Volume: theory against experiment

C4H20N4O6P2Zn (P21/c)
- calculated, r2SCAN+rVV10: 7.96 Å³/atom
- lab: 8.36 Å³/atom (293 K, diffraction)

C7H6CuN5 (P21)
- calculated, r2SCAN+rVV10: 10.14 Å³/atom
- lab: 10.72 Å³/atom (296 K, diffraction)

SmAlO3 (Pnma)
- calculated, MS2: 10.35 Å³/atom
- calculated, DFT (PBE): 10.75 Å³/atom
- calculated, DFT-LDA: 10.09 Å³/atom
- calculated, PBE0: 10.42 Å³/atom
- calculated, DFT (PBEsol): 10.4 Å³/atom
- lab: 10.46 Å³/atom (diffraction)

orthorhombic AgNO3
- calculated, r2SCAN+rVV10: 12.02 Å³/atom
- calculated, HSE06+D3: 12.99 Å³/atom
- calculated, DFT (r2SCAN): 12.72 Å³/atom
- lab: 12.97 Å³/atom (diffraction)

Zn2GeO4 (R-3)
- calculated, DFT (r2SCAN): 13.28 Å³/atom
- calculated, r2SCAN+D4: 13.17 Å³/atom
- calculated, DFT (PBEsol): 13.3 Å³/atom
- calculated, r2SCAN+D3(BJ): 13.17 Å³/atom
- calculated, hybrid DFT (HSE06): 13.42 Å³/atom
- lab: 13.41 Å³/atom (diffraction)

(NO2)BF4 (P21/c)
- calculated, r2SCAN+rVV10: 11.76 Å³/atom
- lab: 12.36 Å³/atom (100 K, diffraction)

KNi2S2 (I4/mmm)
- calculated, DFT (PBEsol): 17.17 Å³/atom
- calculated, DFT (PBE): 18.48 Å³/atom
- calculated, DFT-LDA: 16.3 Å³/atom
- calculated, DFT (r2SCAN): 18.02 Å³/atom
- calculated, PET-OMat-S (machine-learned potential): 18.13 Å³/atom
- lab: 18.44 Å³/atom (diffraction)

KEuPS4 (Pnma)
- calculated, r2SCAN+rVV10: 25.11 Å³/atom
- lab: 25.82 Å³/atom (168 K, diffraction)

SrFe2As2 (I4/mmm)
- calculated, optB88-vdW: 18.75 Å³/atom
- calculated, hybrid DFT (HSE06): 20.75 Å³/atom
- calculated, DFT (PBEsol): 17.39 Å³/atom
- calculated, DFT-LDA: 16.76 Å³/atom
- calculated, optB86b-vdW: 18.3 Å³/atom
- lab: 19.04 Å³/atom (diffraction)

hcp Co (P63/mmc)
- calculated, DFT (PBEsol): 10.33 Å³/atom
- calculated, DFT-LDA: 10.01 Å³/atom
- calculated, DFT (PBE): 10.85 Å³/atom
- calculated, DFT (r2SCAN): 10.62 Å³/atom
- calculated, PBE0: 12.68 Å³/atom
- lab: 11.07 Å³/atom (diffraction)

hexagonal RbNiF3
- calculated, PBE+U: 14.68 Å³/atom
- calculated, r2SCAN+U: 14.12 Å³/atom
- lab: 14.09 Å³/atom (diffraction)
- lab: 14.10 Å³/atom (diffraction)

A15 Nb3Pb (Pm-3n)
- calculated, DFT (PBEsol): 18.64 Å³/atom
- calculated, DFT (r2SCAN): 19.16 Å³/atom
- calculated, DFT-LDA: 18.28 Å³/atom
- calculated, MACE-MPA-0 (a learned potential that was trained on PBE), at its own relaxed structure and not DFT's: 19.35 Å³/atom
- calculated, DFT (PBE): 19.37 Å³/atom
- lab: 18.96 Å³/atom (diffraction)
- lab: 18.30 Å³/atom (diffraction)